## ZrVGe2 (Pbam)
r2SCAN meta-GGA results
remark: the magnetic order is undecided
largest atomic magnetic moment: 1.06 μB
J_s: 0.00 T
magnitude of the spin polarization at the Fermi level: 0.00 %

## CaMnTiN3 (Pnma)
r2SCAN meta-GGA results
largest atomic magnetic moment: 2.88 μB
J_s: 0.00 T
energy by which FM order is favored over the best competing order: -210 meV per magnetic atom

## Li2FeF4 (Cmmm)
r²SCAN+U results
largest atomic magnetic moment: 3.61 μB
J_s: 0.00 T
energy by which FM order is favored over the best competing order: -7 meV per magnetic atom

## Sc2CrMoN5 (P21/c)
r2SCAN meta-GGA results
largest atomic magnetic moment: 2.18 μB
J_s: 0.00 T
energy by which FM order is favored over the best competing order: -41 meV per magnetic atom

## HfInBiSe (Cmm2)
r²SCAN+rVV10 results
largest atomic magnetic moment: 0.27 μB
J_s: 0.00 T
magnitude of the spin polarization at the Fermi level: 0.00 %
energy by which FM order is favored over the best competing order: -8 meV per magnetic atom

## Mn2Cu2C (P-3m1)
r2SCAN meta-GGA results
remark: the magnetic order is undecided
largest atomic magnetic moment: 2.59 μB
J_s: 0.00 T
magnitude of the spin polarization at the Fermi level: 0.00 %
energy by which FM order is favored over the best competing order: -1.6 meV per magnetic atom

## Cu2ZnMnIn2O6 (Pm)
r²SCAN+U results
largest atomic magnetic moment: 4.12 μB
J_s: 0.00 T
energy by which FM order is favored over the best competing order: -16 meV per magnetic atom

## MnTiN2 (P3m1)
r2SCAN meta-GGA results
largest atomic magnetic moment: 3.42 μB
J_s: 0.00 T
energy by which FM order is favored over the best competing order: -491 meV per magnetic atom

## Cu8ZnBe3O16 (P-4m2)
r2SCAN meta-GGA results
remark: the magnetic order is undecided
largest atomic magnetic moment: 1.03 μB
J_s: 0.74 T
energy by which FM order is favored over the best competing order: 1 meV per magnetic atom

## Ti6MnGe (R-3m)
r2SCAN meta-GGA results
largest atomic magnetic moment: 2.70 μB
J_s: 0.00 T
magnitude of the spin polarization at the Fermi level: 0.00 %

## Pt2FeAl (I4/mmm)
r2SCAN meta-GGA results
largest atomic magnetic moment: 3.18 μB
J_s: 0.71 T
magnitude of the spin polarization at the Fermi level: 37 %
energy by which FM order is favored over the best competing order: 43 meV per magnetic atom

## Ti5Co2GaC5 (P4/mmm)
r2SCAN meta-GGA results
largest atomic magnetic moment: 1.14 μB
J_s: 0.00 T
magnitude of the spin polarization at the Fermi level: 0.00 %
energy by which FM order is favored over the best competing order: -10 meV per magnetic atom

## CaCuMgVSe4 (Cmc21)
r2SCAN meta-GGA results
largest atomic magnetic moment: 2.02 μB
J_s: 0.14 T
energy by which FM order is favored over the best competing order: 2 meV per magnetic atom

## HfTi2O5 (C2/c)
r²SCAN+U results
remark: the magnetic order is undecided
largest atomic magnetic moment: 0.67 μB
J_s: 0.25 T
energy by which FM order is favored over the best competing order: 0.0 meV per magnetic atom

## Cr2Ru2O11 (R32)
r²SCAN+U+rVV10 results
largest atomic magnetic moment: 1.05 μB
J_s: 0.00 T
energy by which FM order is favored over the best competing order: -167 meV per magnetic atom

## CrSbS3 (Pnma)
r2SCAN meta-GGA results
largest atomic magnetic moment: 2.76 μB
J_s: 0.33 T
energy by which FM order is favored over the best competing order: 1 meV per magnetic atom
measured: ordered moment = 2.37 μB (for Cr, neutron powder diffraction)

## GdBiO3 (R-3)
r2SCAN meta-GGA results
largest atomic magnetic moment: 6.85 μB
J_s: 0.00 T
energy by which FM order is favored over the best competing order: -3 meV per magnetic atom

## MnZn2Ga2P4 (R3m)
r²SCAN+rVV10 results
largest atomic magnetic moment: 3.75 μB
J_s: 0.00 T
energy by which FM order is favored over the best competing order: -264 meV per magnetic atom

## VCrSn (P4/nmm)
r2SCAN meta-GGA results
largest atomic magnetic moment: 3.42 μB
J_s: 0.00 T
magnitude of the spin polarization at the Fermi level: 0.00 %
energy by which FM order is favored over the best competing order: -334.2 meV per magnetic atom

## PdC (P-1)
r²SCAN+rVV10 results
remark: the magnetic order is undecided
largest atomic magnetic moment: 0.32 μB
J_s: 0.03 T
magnitude of the spin polarization at the Fermi level: 23 %
energy by which FM order is favored over the best competing order: 0.0 meV per magnetic atom

## Sc2Al (P63/mmc)
r2SCAN meta-GGA results
largest atomic magnetic moment: 0.31 μB
J_s: 0.14 T
magnitude of the spin polarization at the Fermi level: 53 %
energy by which FM order is favored over the best competing order: 7.7 meV per magnetic atom

## TiTa2AgZnSn2Ge (P4mm)
r2SCAN meta-GGA results
largest atomic magnetic moment: 0.67 μB
J_s: 0.00 T
magnitude of the spin polarization at the Fermi level: 0.00 %
energy by which FM order is favored over the best competing order: -14 meV per magnetic atom

## MnFe2IrB2 (I41md)
r2SCAN meta-GGA results
remark: the magnetic order is undecided
largest atomic magnetic moment: 2.89 μB
J_s: 1.64 T
magnitude of the spin polarization at the Fermi level: 34 %
energy by which FM order is favored over the best competing order: 1 meV per magnetic atom

## BaLa2MnO6 (Cm)
r²SCAN+U results
remark: the magnetic order is undecided
largest atomic magnetic moment: 2.51 μB
J_s: 0.22 T
energy by which FM order is favored over the best competing order: 0.0 meV per magnetic atom